DFT results

Cu2HgSnS2Te2 (No. 42) by SCAN+rVV10 -> formation energy -0.2 eV/atom
L10 NiPt (No. 123), biaxial ε∥ = -1.2%, (100) plane by PBEsol -> average DOS within approximately ±0.2 eV of the Fermi level 1.571 states/eV per atom, average band velocity magnitude at EF 3.092 10⁵ m/s, spin polarisation of the electronic states near the Fermi level -34.21 %, largest single-site spin moment (m_max) 0.632 Bohr magnetons, strain energy per atom 4.637 meV atom⁻¹, direction-averaged in-plane stress σip (positive for tension) -4.778 GPa; vs experiment: unstrained Ni0.5Pt0.5 (alloy, Fm-3m): ordered moment = 0.28 μB (for Ni, magnetic diffuse neutron scattering)
tetragonal yttrium niobate (No. 88), biaxial ε∥ = +1%, (001) plane by r2SCAN -> a 5.251 angstrom, unit-cell edge length c 10.91 angstrom, mass per unit volume 5.427 g/cm³, avg. NN distance rNN 1.959 angstrom, d_min(O–first shell) 1.878 angstrom, longest O–neighbour distance in the first coordination sphere 1.878 angstrom; vs experiment: unstrained YNbO4 (fergusonite, tetragonal, I41/a): density = 5.7 g/cm³ (natural mineral); unstrained YNbO4 (fergusonite-(Y), scheelite type, I41/a): a = 5.16, c = 10.89 Å
Cd2Hg2STe3 (No. 156), biaxial ε∥ = +1%, (0001) plane by r2SCAN+D4+SOC -> strain energy per atom 1.503 meV atom⁻¹, direction-averaged in-plane stress σip (positive for tension) 0.736 GPa
Si2H2Cl4 (No. 14), at 2 GPa by HSE06 -> calculated E_gap 5.6 eV
tetramanganese nitride (Mn4N) (No. 221), [111] axis strained uniaxially by +0.8% by MACE-MPA-0 (machine-learned potential) -> V/N 10 Å3/atom; vs experiment: unstrained Mn4N (Pm-3m): volume = 11.57 Å³/atom (diffraction)
Si3C2Ge (No. 8), biaxial ε∥ = -0.75%, (001) plane by SevenNet-l3i5 (machine-learned potential) -> strain energy per atom 0.733 meV atom⁻¹, direction-averaged in-plane stress σip (positive for tension) -1.149 GPa
Ir5NiSe8 (No. 216) by r2SCAN -> mass per unit volume 10.10 g/cm³, avg. NN distance rNN 2.394 angstrom, a 10.28 angstrom, mean first-shell distance at the Ir site 2.481 angstrom
Rh6Pt (No. 12), [010] axis strained uniaxially by +1.6% by HSE06 -> average DOS within approximately ±0.2 eV of the Fermi level 0.904 states/eV per atom, strain energy per atom 3.612 meV atom⁻¹, uniaxial tensile stress (negative in compression) 5.311 GPa
FeCoPt (No. 62) by r2SCAN -> magnetic moment 1.7 μ_B/atom
In6TeSe2S3 (P3m1), -2% uniaxial strain along [11-20] by PET-OMat-S+D3(BJ) (machine-learned potential) -> strain energy per atom 2.115 meV atom⁻¹, uniaxial tensile stress (negative in compression) -1.187 GPa
Cd8Cu (No. 12) by PET-OMat-S (machine-learned potential) -> V/N 22 Å3/atom
BiSbSe2Te (No. 166) by mBEEF (remark: doubtful: it includes the strain energy of another functional's geometry) -> formation energy -0.2 eV/atom
LaCoInGaBi (P-1), P-1 order by PBEsol -> calculated E_gap 0.0 eV
BaZrPd2Sb2 (No. 164), biaxial ε∥ = +3%, (0001) plane by HSE06 -> calculated E_gap 0.0 eV
carbon (C) (No. 12), [100] axis strained uniaxially by -0.5% by PBEsol -> V/N 6 Å3/atom; vs experiment: unstrained C (Fd-3m): volume = 5.67 Å³/atom (293 K, diffraction)
Ag2MnSeO6 (R3), spins up-up-down by MVS -> magnetic moment 0.1 μ_B/atom
In4GaP3As2 (No. 8) by PET-MAD-S 1.6 (machine-learned potential) (remark: without LO-TO splitting) -> maximum zone-center phonon frequency (no LO-TO splitting) 341 1/cm
Pb2ZrSnO6 (No. 123) by r2SCAN -> formation energy -2.2 eV/atom
LaCO (C2/m) by optPBE-vdW -> V/N 17 Å3/atom
Zn3CdGe4As6Sb2 (P1) by PBEsol -> V/N 24 Å3/atom
Sc3AsSeS (No. 44) by r2SCAN -> longest Sc–neighbour distance in the first coordination sphere 2.792 angstrom
Ag3SnF7 (No. 160) by PBEsol (remark: doubtful) -> mh* (harmonic average over directions) 3.216 m_e
NiGa3 (No. 136) by r2SCAN -> V/N 16 Å3/atom